First-principles data

## Cd3Te2I2 (space group P-4m2)
r²SCAN+rVV10 results
effective hole mass mh* along the direction of largest mass: 1.64 mₑ
VB1–VB2 splitting at the VBM: 0.00 eV
minimum interband spacing to the next-higher band over near-edge electron states: 1.45 eV
minimum splitting between the top two valence bands near the VBM: 0.00 eV
mean conduction-band effective mass parallel to the layers: 0.17 mₑ

## CdZnSi2As4 (space group I-4)
r²SCAN+rVV10 results
effective hole mass mh* along the direction of largest mass: 0.47 mₑ
VB1–VB2 splitting at the VBM: 0.11 eV
minimum interband spacing to the next-higher band over near-edge electron states: 0.09 eV
minimum splitting between the top two valence bands near the VBM: 0.04 eV
average effective mass of the heavier carrier: 0.42 mₑ

## HfSeI2 (space group Pnma)
r²SCAN+rVV10 results
effective hole mass mh* along the direction of largest mass: 4.451 mₑ
VB1–VB2 splitting at the VBM: 0.15 eV
limited electron DOS mass: 1.41 mₑ

## CaGaBr3 (space group R3c)
r²SCAN results
effective hole mass mh* along the direction of largest mass: 3.49 mₑ
hole density-of-states effective mass: 1.76 mₑ
VB1–VB2 splitting at the VBM: 0.73 eV
minimum splitting between the top two valence bands near the VBM: 0.42 eV

## Ba2MgB2O6 (space group R-3m)
r²SCAN results
effective hole mass mh* along the direction of largest mass: 6.99 mₑ
VB1–VB2 splitting at the VBM: 0.40 eV
minimum interband spacing to the next-higher band over near-edge electron states: 0.01 eV
minimum splitting between the top two valence bands near the VBM: 0.21 eV

## AgPH2Se2 (space group C2/m)
r²SCAN results
effective hole mass mh* along the direction of largest mass: 6.52 mₑ
VB1–VB2 splitting at the VBM: 0.34 eV
minimum interband spacing to the next-higher band over near-edge electron states: 0.78 eV
minimum splitting between the top two valence bands near the VBM: 0.14 eV
mean intralayer effective mass of holes with the r²SCAN functional: 0.75 mₑ

## sodium tellurite (Na2TeO3) (space group P2_1/c)
r²SCAN+rVV10 results
effective hole mass mh* along the direction of largest mass: 1.65 mₑ
VB1–VB2 splitting at the VBM: 0.50 eV
minimum interband spacing to the next-higher band over near-edge electron states: 0.00 eV
minimum splitting between the top two valence bands near the VBM: 0.22 eV
magnitude of the exchange splitting of the conduction band edge: 0.00 eV
depth of the highest opposite-spin valence state below the valence band maximum: 0.00 eV

## BiRhZr (space group F-43m)
r²SCAN+rVV10 results
effective hole mass mh* along the direction of largest mass: 0.53 mₑ
VB1–VB2 splitting at the VBM: 0.00 eV
minimum interband spacing to the next-higher band over near-edge electron states: 0.38 eV
minimum splitting between the top two valence bands near the VBM: 0.00 eV

## PdMnLa2O6 (space group R-3)
r²SCAN results
effective hole mass mh* along the direction of largest mass: 1.00 mₑ
VB1–VB2 splitting at the VBM: 0.13 eV
minimum interband spacing to the next-higher band over near-edge electron states: 0.00 eV
minimum splitting between the top two valence bands near the VBM: 0.06 eV

## HfGeO4 (space group I41/a)
r²SCAN results
effective hole mass mh* along the direction of largest mass: 29.19 mₑ
VB1–VB2 splitting at the VBM: 0.00 eV
minimum interband spacing to the next-higher band over near-edge electron states: 0.63 eV
minimum splitting between the top two valence bands near the VBM: 0.00 eV
magnitude of the exchange splitting of the conduction band edge: 0.00 eV
depth of the highest opposite-spin valence state below the valence band maximum: 0.00 eV

## scheelite-type calcium molybdate (space group I4_1/a)
r²SCAN results
effective hole mass mh* along the direction of largest mass: 16.62 mₑ
VB1–VB2 splitting at the VBM: 0.00 eV
minimum interband spacing to the next-higher band over near-edge electron states: 0.22 eV
minimum splitting between the top two valence bands near the VBM: 0.00 eV

## ordered In0.5Ga0.5S (space group P-1)
r²SCAN results
effective hole mass mh* along the direction of largest mass: 8.69 mₑ
hole density-of-states effective mass: 1.80 mₑ
VB1–VB2 splitting at the VBM: 1.06 eV
minimum splitting between the top two valence bands near the VBM: 0.80 eV
average in-plane mh*: 0.31 mₑ

## CsSnCl3 (space group R3c)
r²SCAN+rVV10 results
effective hole mass mh* along the direction of largest mass: 0.98 mₑ
VB1–VB2 splitting at the VBM: 1.58 eV
minimum interband spacing to the next-higher band over near-edge electron states: 0.00 eV
minimum splitting between the top two valence bands near the VBM: 1.40 eV
maximum electron or hole effective mass over all directions: 1.32 mₑ

## Mn4KAs3 (space group R-3m)
r²SCAN+rVV10 results
remark: or more
effective hole mass mh* along the direction of largest mass: 50 mₑ

## AgCrSe2 (space group R3m)
r²SCAN+rVV10 results
effective hole mass mh* along the direction of largest mass: 1.15 mₑ
VB1–VB2 splitting at the VBM: 0.00 eV
minimum interband spacing to the next-higher band over near-edge electron states: 0.75 eV
minimum splitting between the top two valence bands near the VBM: 0.00 eV

## ordered MnSe0.75S0.25 (space group P-6m2)
r²SCAN+rVV10 results
effective hole mass mh* along the direction of largest mass: 0.66 mₑ
VB1–VB2 splitting at the VBM: 0.00 eV
minimum interband spacing to the next-higher band over near-edge electron states: 0.05 eV
minimum splitting between the top two valence bands near the VBM: 0.00 eV

## MnCuTlS2 (space group I-4m2)
r²SCAN results
effective hole mass mh* along the direction of largest mass: 11.99 mₑ
VB1–VB2 splitting at the VBM: 0.03 eV
minimum interband spacing to the next-higher band over near-edge electron states: 0.19 eV
minimum splitting between the top two valence bands near the VBM: 0.00 eV
magnitude of the exchange splitting of the conduction band edge: 0.00 eV
depth of the highest opposite-spin valence state below the valence band maximum: 0.00 eV

## kesterite copper zinc germanium sulfide (space group I-4)
r²SCAN results
effective hole mass mh* along the direction of largest mass: 1.01 mₑ
VB1–VB2 splitting at the VBM: 0.09 eV
minimum interband spacing to the next-higher band over near-edge electron states: 1.12 eV
minimum splitting between the top two valence bands near the VBM: 0.03 eV
maximum electron or hole effective mass over all directions: 1.01 mₑ

## β-indium monoselenide
r²SCAN+rVV10 results
effective hole mass mh* along the direction of largest mass: 1.74 mₑ
VB1–VB2 splitting at the VBM: 1.17 eV
minimum interband spacing to the next-higher band over near-edge electron states: 1.03 eV
minimum splitting between the top two valence bands near the VBM: 0.99 eV
average effective mass of the heavier carrier: 0.32 mₑ
measured: InSe (gamma-rhombohedral, R3m): hole mass = 0.17 m_e (along c, quoted measured value from earlier work)

## ZnNaP (space group P4/nmm)
r²SCAN results
effective hole mass mh* along the direction of largest mass: 2.74 mₑ
VB1–VB2 splitting at the VBM: 0.00 eV
minimum interband spacing to the next-higher band over near-edge electron states: 0.47 eV
minimum splitting between the top two valence bands near the VBM: 0.00 eV
average effective mass of the heavier carrier: 0.45 mₑ

## CaKI2Br (space group Cmcm)
r²SCAN+rVV10 results
effective hole mass mh* along the direction of largest mass: 2.90 mₑ
VB1–VB2 splitting at the VBM: 0.19 eV
minimum interband spacing to the next-higher band over near-edge electron states: 0.16 eV
minimum splitting between the top two valence bands near the VBM: 0.09 eV
magnitude of the exchange splitting of the conduction band edge: 0.00 eV
depth of the highest opposite-spin valence state below the valence band maximum: 0.00 eV

## calcite-type cadmium carbonate
r²SCAN results
effective hole mass mh* along the direction of largest mass: 3.41 mₑ
VB1–VB2 splitting at the VBM: 0.79 eV
minimum interband spacing to the next-higher band over near-edge electron states: 1.38 eV
minimum splitting between the top two valence bands near the VBM: 0.31 eV

## Sr3BiBr3 (space group Pm-3m)
r²SCAN+rVV10 results
effective hole mass mh* along the direction of largest mass: 0.45 mₑ
VB1–VB2 splitting at the VBM: 0.00 eV
minimum interband spacing to the next-higher band over near-edge electron states: 0.00 eV
minimum splitting between the top two valence bands near the VBM: 0.00 eV
maximum electron or hole effective mass over all directions: 0.49 mₑ
larger of the electron and hole density-of-states effective masses: 1.18 mₑ

## LiGaO2 (space group I-42d)
r²SCAN results
effective hole mass mh* along the direction of largest mass: 2.479 mₑ
VB1–VB2 splitting at the VBM: 0.00 eV

## CuLi3S2 (space group Ibam)
r²SCAN+rVV10 results
effective hole mass mh* along the direction of largest mass: 1.84 mₑ
VB1–VB2 splitting at the VBM: 0.44 eV
minimum interband spacing to the next-higher band over near-edge electron states: 0.65 eV
minimum splitting between the top two valence bands near the VBM: 0.37 eV

## Sr2CaMgSn2 (space group P-4m2)
r²SCAN+rVV10 results
effective hole mass mh* along the direction of largest mass: 3.81 mₑ
VB1–VB2 splitting at the VBM: 0.00 eV
minimum interband spacing to the next-higher band over near-edge electron states: 0.09 eV
minimum splitting between the top two valence bands near the VBM: 0.00 eV
average effective mass of the heavier carrier: 0.62 mₑ
contrast between the preferred directions of electrons and holes: 16.0

## galena (lead sulfide) (space group Fm-3m)
r²SCAN results
effective hole mass mh* along the direction of largest mass: 0.17 mₑ
VB1–VB2 splitting at the VBM: 1.83 eV
minimum interband spacing to the next-higher band over near-edge electron states: 1.49 eV
minimum splitting between the top two valence bands near the VBM: 1.74 eV
magnitude of the exchange splitting of the conduction band edge: 0.00 eV
depth of the highest opposite-spin valence state below the valence band maximum: 0.00 eV
measured: hole mass = 0.1 m_e (approximate)

## In2CaAs2 (space group P6_3/mmc)
r²SCAN+rVV10 results
effective hole mass mh* along the direction of largest mass: 0.694 mₑ
VB1–VB2 splitting at the VBM: 0.95 eV
average effective mass of the heavier carrier: 0.13 mₑ
contrast between the preferred directions of electrons and holes: 4.7

## GeMoO4 (space group I4_1/a)
r²SCAN results
effective hole mass mh* along the direction of largest mass: 4.46 mₑ
VB1–VB2 splitting at the VBM: 0.54 eV
minimum interband spacing to the next-higher band over near-edge electron states: 0.49 eV
minimum splitting between the top two valence bands near the VBM: 0.14 eV

## chromium silicon telluride (CrSiTe3) (space group R-3)
r²SCAN+rVV10 results
effective hole mass mh* along the direction of largest mass: 12.01 mₑ
VB1–VB2 splitting at the VBM: 0.00 eV
minimum interband spacing to the next-higher band over near-edge electron states: 0.44 eV
minimum splitting between the top two valence bands near the VBM: 0.00 eV

## Lu2CaPo4 (space group Imma)
r²SCAN+rVV10 results
effective hole mass mh* along the direction of largest mass: 0.47 mₑ
VB1–VB2 splitting at the VBM: 0.01 eV
minimum interband spacing to the next-higher band over near-edge electron states: 0.06 eV
minimum splitting between the top two valence bands near the VBM: 0.00 eV

## Tl3I2Br (space group Cmmm)
r²SCAN+rVV10 results
remark: or more
effective hole mass mh* along the direction of largest mass: 50 mₑ